Task: estimate the HISS result for a Mn atom occupying a Si lattice site (MnSi) in β-silicon nitride (P6$_3$/m, No. 176) (spin state with total moment 2 μB for defect charge +1 and 3 μB for defect charge 0) (remark: such barriers missed their lab check, and real ones can be far lower).
Answer: classical capture barrier from the configuration-coordinate curves (hole capture at charge 0) 0.00 eV and Marcus capture barrier (hole capture at charge 0) 0.01 eV

Q: What does DFT-r2SCAN give for Zn migration by the interstitial mechanism in monoclinic ZrO2 (P21/c) (path: the lowest for long-range travel within one plane, charge +2) (remark: a rival form or path lies close; not checked against measurements)?
A: The lowest principal value of the saddle's elastic dipole less the ground state's orientation average (positive if it expands the crystal) is -4.9 eV, the middle principal value of the saddle's elastic dipole less the ground state's orientation average (positive if it expands the crystal) is 16.5 eV and the highest principal value of the saddle's elastic dipole less the ground state's orientation average (positive if it expands the crystal) is 20.1 eV.

Q: What does LAK on r²SCAN geometries give for an In atom (bonded to 5 O and 1 H; to 5 O without the defect; 2.10 Å from the defect) at an O vacancy holding one H (charge -1; as H on metal; the missing O was bonded to 4 In; nearest metals In at 2.0 Å, In at 2.1 Å, In at 2.2 Å, In at 2.8 Å and Ga at 3.3 Å) in amorphous indium gallium oxide with an atomic In:Ga ratio of 1:2 (remark: such values missed their lab check, which had only other elements; a learned potential made the glass; metals trap two of the electrons, and in HSE06 such forms are almost never as stable as charge +1)?
A: The quadrupole coupling C_Q of ¹¹⁵In is -111 MHz.

Q: What does DFT-r2SCAN give for InP (F-43m) (in shear on (001) along [110], other stresses relaxed) (remark: this method missed its lab check)?
A: The ideal shear strength (first peak of the true stress) is 10.0 GPa and the ratio of the ideal strength to the shear modulus is 0.219.

Task: estimate the r²SCAN-D4//ωB97X-D3(BJ) result for gaseous RuBr4 (name: ruthenium tetrabromide) (remark: not checked against measurements).
Answer: vertical ionization energy 8.60 eV, adiabatic ionization energy 8.64 eV and vertical electron affinity 2.77 eV

Q: What does r²SCAN-D4/SMD//B3LYP-D4 give for hydrolysis of the Si–N bond in the silicon nitride cluster model Si(NH$_2$)$_3$-NHSi(NH$_2$)$_3$ by water in aqueous solution (in neat water with 3 additional explicit waters, associative route) (remark: this method missed its lab check)?
A: The Gibbs energy of the product complex relative to the separated reactants (25 °C) is -66.1 kJ/mol.

Task: estimate the optB88-vdW//r²SCAN+rVV10 result for MoO2Cl2 adsorbed on a full inhibitor layer of aniline (bound by aniline + OH* → C6H6N* + H2O; 4.3 per nm²) on amorphous InGaZnO4 with 6.9 OH per nm² (1.16 nm² cell) (remark: not checked against measurements; one patch of a glass that a learned potential made; the slab has a lower form).
Answer: molecular adsorption energy (negative if bound) -0.73 eV

Q: What does transition-state theory on rev-vdW-DF2//r²SCAN+rVV10 give for the reaction [C4H12NSi]* + MoCp2H2 → H* + [C4H12NSi]MoH(C5H5)2* (MoCp2H2 = bis(cyclopentadienyl)dihydridomolybdenum) at a full inhibitor layer of bis(dimethylamino)dimethylsilane (bound by SiMe2(NMe2)2 → SiC4H12N* + C2H6N*; 1.3 per nm²) on clean W(110) (1.48 nm² slab cell, gas phase at 10 Pa) (remark: not checked against measurements; from a constrained structure, not a true saddle; other bonds change too; with estimated vibrations)?
A: The log10 of the net rate per site in s⁻¹, ignoring competing reactions (150 °C) is -26.2, the log10 of the net rate per site in s⁻¹, ignoring competing reactions (250 °C) is -21.4 and the log10 of the net rate per site in s⁻¹, ignoring competing reactions (350 °C) is -18.2.

Task: estimate the r²SCAN + T-matrix and Boltzmann transport result for In on Ga's site in wurtzite GaN (P63mc) (neutral, 1e20 defects/cm³) (remark: this method missed its lab check).
Answer: mean phonon-defect scattering rate from the force-constant change alone (1 THz) 0.014 ns⁻¹, mean phonon-defect scattering rate from the force-constant change alone (1.5 THz) 0.075 ns⁻¹, mean phonon-defect scattering rate from the force-constant change alone (2 THz) 0.27 ns⁻¹, mean phonon-defect scattering rate from the force-constant change alone (3 THz) 2.3 ns⁻¹, mean phonon-defect scattering rate from the force-constant change alone (4 THz) 25 ns⁻¹ and mean phonon-defect scattering rate from the force-constant change alone (6 THz) 12 ns⁻¹

Task: estimate the r²SCAN ΔSCF on r²SCAN+rVV10 geometries result for a surface Si atom (bonded to 3 O, and to O of the adsorbate; 2.3 Å below the adsorbate-free surface's top heavy atom) beside reacted O2 (turned into CH3O2 (with CH3 from the slab, on Si)) on α-cristobalite SiO$_2$(101) surface with 4.9 Si-CH$_3$ groups per nm² (surface concentration Γ = 0.61 nm⁻²) (remark: its lab check passed, but had no case like this; other products may be lower).
Answer: core-level Si 2p3/2 binding energy (from the vacuum level of the adsorbate-free surface, calibrated to one measured line) 107.61 eV, core-level Si 2p3/2 binding-energy shift (relative to the substrate's own line) 0.15 eV, initial-state part of the Si 2p3/2 shift (relative to the substrate's own line) 0.11 eV and final-state (screening) part of the Si 2p3/2 shift (relative to the substrate's own line) 0.04 eV

Q: What does RPBE//rev-vdW-DF2 give for H transfer to the surface (H$_2$O* → OH* + H*) on the Al-terminated RuAl(100) slab with a preadsorbed O layer of 20.5 atoms nm⁻² (surface cell area 1.07 nm²) (remark: the surface itself rearranges; the layer has a lower arrangement that the search missed; the barrier may be too high, as the path starts above the reactants' lowest state; the layer rearranges into a higher form than its reference, and a lower one may exist; may include a further rebuilding of the surface)?
A: The activation barrier from the adsorbed reactant is 2.18 eV.

Task: estimate the rev-vdW-DF2 with HSE06 band edges result for a Cl atom occupying an O lattice site (ClO) in tetragonal BTO (P4mm, No. 99) (Wyckoff site 1b, CN = 2 (Ti), d$_{avg}$ = 2.05 Å, elemental reservoirs) (remark: the perfect host is probably unstable at 0 K; not checked against measurements).
Answer: formation energy with Fermi level in mid gap 1.92 eV and most stable charge with Fermi level in mid gap 1 e

Task: estimate the PBE0-D3(BJ) on r²SCAN+rVV10 geometries result for one Cl2 molecule in Si$_{46}$N$_{32}$C$_{26}$H$_{28}$ model of a-SiCN:H at 21 at% H (at the minimum-energy site of one simulation cell, centre 2.22 Å from the closest atom of the guest-free glass, closest contact Cl···H = 2.02 Å) (remark: not checked against measurements; the glass is a bond-switching model; for the intact gas, which may also react with the glass; the gas is partly an ion, which semilocal DFT favours).
Answer: solution energy (from the free gas, negative if bound) -0.22 eV

Q: What does DFT-r2SCAN give for SrIrP (P2$_1$3, No. 198)?
A: The lattice constant a is 6.341 Å.
As measured, it has a = 6.325 Å (powder diffraction).

Q: What does r²SCAN+rVV10 give for substitutional defect I_Se in an unsupported 2H-MoSe$_2$ sheet one monolayer thick (remark: not checked against measurements)?
A: The formation energy when neutral (from solid I and solid Se) is 2.01 eV.

Task: estimate the ωB97M-V//r²SCAN+rVV10 result for the etch step *Al + *OH + HCl(g) + H2O(g) → *Al-Cl + H2O(g) + H2O(g) (HCl turning OH into H2O, with H2O as the proton's relay) on hydroxylated α-Al$_2$O$_3$(0001) slab bearing 15.3 bridge-bonded OH per nm² (1.37 nm² surface cell) (remark: not checked against measurements; a barrierless path may exist; a higher saddle may lie on the way; a lower path may exist; the saddle covers only a later part of the step; the saddle covers only part of the step; the saddle may be that of another motion).
Answer: reverse barrier (from the adsorbed products) 0.55 eV